Computed values

3R-MoSSe; LDA (remark: doubtful: it includes the strain energy of another functional's geometry); enthalpy of formation: -0.90 eV atom⁻¹
HfZr3O8 (I-42m), neutral F interstitial, 24-atom cell, from the pure elements; PBE; E_form: 0.67 eV
NbTi3O8 (Pmm2), neutral O vacancy (site 2 of 6), 24-atom cell; LAK; electronic density of states near the Fermi level (within about 0.4 eV): 0.383 states/eV per atom
TiSiC2 (P3m1, No. 156), (11-20) surface, slab thickness = 8.1 Å; HSE06; computed band gap Eg: 1.78 eV
B1 zinc oxide; vdW-DF-cx; computed band gap Eg: 1.00 eV [experiment: ZnO (phase not stated): band gap 3.35 eV (bulk literature value)]
LiFeP (P4/nmm, No. 129), (100) surface, slab thickness = 5.5 Å; PBE (remark: doubtful: it includes the strain energy of another functional's geometry); γ_surf: 1.65 J/m2
CoPtCu5 (Cm, No. 8), (010) surface, slab thickness = 6.5 Å; LDA; net magnetization: 0.24 μ_B/atom
AlBiO3 (R-3, No. 148), (11-20) surface, slab thickness = 10.1 Å; PBE+D3(BJ) (remark: doubtful: it includes the strain energy of another functional's geometry); γ_surf: 1.02 J/m2
GeSi5N8 (Pm, No. 6), Ga substitutional on Si (site 3 of 5), 1 out of 10; PBEsol; substitution energy: 3.38 eV
YCI, atomically thin sheet; PBE; electronic density of states near the Fermi level (within about 0.4 eV): 0.237 states/eV per atom
CuAu-ordered GaAlN2 (P-4m2), S substituting for N, 1 in 16; MACE-MPA-0 (machine-learned potential); substitution energy: 1.53 eV
HfSnTe3S (Pm, No. 6), atomically thin sheet, 1 monolayer; LDA (remark: doubtful); WF: 5.49 eV
PtSe2, sheet; r²SCAN; IP: 6.03 eV
lutetium niobate (LuNbO4) (P2/c, No. 13), (001) surface, slab thickness = 5.2 Å; HSE06@PBE; computed minimum direct band gap: 5.979 eV
Cd2P3I (C2/c); PBEsol; shortest interatomic distance: 2.190 Å
PtCuO2 (Pmna), (110) surface, 6.6 Å film; PBE (remark: doubtful: it includes the strain energy of another functional's geometry); γ_surf: 1.14 J/m2
SnGeSSe3 (Pm, No. 6); r²SCAN+D3(BJ); average interlayer spacing: 6.089 Å
GdYAl2O6 (R32, No. 155); HSEsol; net magnetization: 0.70 μ_B/atom
Ga5Al3N8 (Cm, No. 8), In substitutional on Ga (site 3 of 4), 1 out of 10; PBE+D3; computed largest eigenvalue gap in the neighborhood of the Fermi level: 2.428 eV; computed electronic gap between occupied and empty levels: 2.428 eV
TiNbRu2 (P4/mmm, No. 123); PBE; atomic volume: 15.2 A^3/atom
GaAl3N2P2 (Pm, No. 6), neutral vacant P site (next to 4 Al), supercell of 32 atoms; PBE; average outward displacement of the defect's nearest neighbors: -0.095 Å; max. displacement of host atoms: 0.332 Å
AlB3N2P2 (P2_1/m, No. 11); r²SCAN+D3(BJ); atomic volume: 13.2 A^3/atom
GaAlO3 (R32), neutral Al vacancy, 40-atom cell; LDA; computed largest eigenvalue gap in the neighborhood of the Fermi level: 3.489 eV; computed electronic gap between occupied and empty levels: 0.000 eV [experiment: GaAlO3 (alloy, R-3c): band gap 6.45 eV (film, XPS energy-loss onset)]
AlGaCl6 (C2, No. 5), atomically thin sheet, 1 monolayer; PBE+D3(BJ); IP: 7.90 eV
monoclinic hafnium oxide (P2_1/c, No. 14), N substitutional on O (4-fold site), 12.5% N doping; r²SCAN; total magnetic moment per cell: 1 Bohr magnetons; maximum local spin moment: 0.516 Bohr magnetons
CrW (Pm-3m); PET-OMat-S (machine-learned potential); atomic volume: 13.9 A^3/atom
rock-salt barium sulfide (Fm-3m, No. 225), (110) surface, slab thickness = 9.1 Å; HSE06; computed band gap Eg: 3.09 eV [experiment: bulk BaS (rock salt, Fm-3m): band gap 3.8 eV (indirect)]
SrMgO4 (P2_1/c, No. 14); PBE; hole effective mass (harmonic mean over directions): 2.646 m0
niobium diselenide (NbSe2) (R-3m, No. 166), atomically thin sheet, 3L; LDA; WF: 5.25 eV [experiment: NbSe2 (P63/mmc): work function 5.9 eV]
zircon-type hafnium silicate, (110) surface, slab thickness = 9.3 Å; r²SCAN; IP: 8.26 eV
MgZn (Pmmn, No. 59), (100) surface, slab thickness = 4.7 Å; PBE (remark: doubtful); electronic density of states near the Fermi level (within about 0.2 eV): 0.427 states/eV per atom
TiCuAl4 (Cmmm, No. 65), Li substitutional on Cu, 1 out of 4; PET-OMat-S (machine-learned potential); substitution energy: 0.46 eV